{"formula": "BaCuBi", "sg": "P6_3/mmc", "measured": "volume 30.43 Å³/atom (diffraction)", "xc": "r²SCAN+rVV10", "volume [Å3/atom]": 30.3}
{"formula": "AcRh2In2", "sg": "P4/nmm", "xc": "r²SCAN", "volume [Å3/atom]": 22.9}
{"formula": "La5IrSe4", "sg": "I4/mmm", "xc": "r²SCAN", "volume [Å3/atom]": 28.3}
{"formula": "MgNiSi3", "sg": "Cmmm", "xc": "r²SCAN", "volume [Å3/atom]": 15.3}
{"formula": "Ca6Sn2NF", "sg": "Fm-3m", "xc": "HSE", "volume [Å3/atom]": 23.6}
{"formula": "SrAgAsO4", "sg": "P21", "xc": "HSE", "volume [Å3/atom]": 14.9}
{"formula": "ZnSnN2", "sg": "P3m1", "xc": "r²SCAN", "volume [Å3/atom]": 12.2}
{"formula": "CoGa2Se4", "sg": "P-3m1", "xc": "r²SCAN+rVV10", "volume [Å3/atom]": 22.1}